First-principles data

Crystal  Space group  Case  measured  Functional  Remark  Result
Fe2PtGa3  P4/mmm  -  -  SevenNet-0 (machine-learned potential)  without LO-TO splitting  highest phonon wavenumber at q = 0 (without LO–TO splitting) 201 1/cm
hexagonal Sn<sub>2</sub>GePb  P-6m2  -  -  mBEEF  -  density of states within about 0.2 eV of the Fermi energy 0.160 states/eV per atom
α-As  -  +1.5% uniaxial strain along [11-20]  -  MS-B86bl  doubtful: the k-mesh, or the interpolation on it, may be too coarse  density of states within about 0.2 eV of the Fermi energy 0.090 states/eV per atom
monoclinic CuCd<sub>2</sub>InSe<sub>4</sub>  Cm  -  CuCd2InSe4 (alloy, F-43m): band gap 1.05 eV  PBEsol+D3(BJ)  -  calculated band gap 0.00 eV
Ba3MoO6  C2/m  -  -  PET-MAD-S 1.6 (machine-learned potential)  -  bulk modulus K 98 GPa
SrCaSn2O6  P4/mmm  -  -  PBEsol  -  median optical excitation energy 8.066 eV
delafossite ScCuO<sub>2</sub>  R-3m  +1.5% biaxial strain in the (11-20) plane  -  r2SCAN  doubtful  orientationally averaged effective hole mass (harmonic average) 1.025 m_0
Mg4Pd2GaAl  P-62m  -  -  r2SCAN  -  ΔE<sub>f</sub> -0.52 eV atom⁻¹
rhombohedral RuZrNbN<sub>2</sub>  R3m  -2% uniaxial strain along [0001]  -  r2SCAN  -  a 3.150 Å; lattice parameter c 21.54 Å; mass per unit volume 8.429 g/cm3; mean nearest-neighbor separation 2.139 Å; shortest bond length from Ru to its first coordination sphere 2.022 Å; longest Ru bond length in the first coordination shell 2.022 Å
monoclinic PdSnSe<sub>4</sub>  P2<sub>1</sub>/c  -  -  rev-vdW-DF2  doubtful: it relaxed to a cell whose proportions differ from the given one's by over 8%  lowest optical-branch frequency at the BZ center (negative for an imaginary mode) 27.59 1/cm
tetragonal VHfS<sub>4</sub>  I-4  -  -  HSE06  -  maximum local spin moment 1.066 μB
Li2ScGaSe2Te2  P1  -  -  HSE06  -  calculated band gap 1.84 eV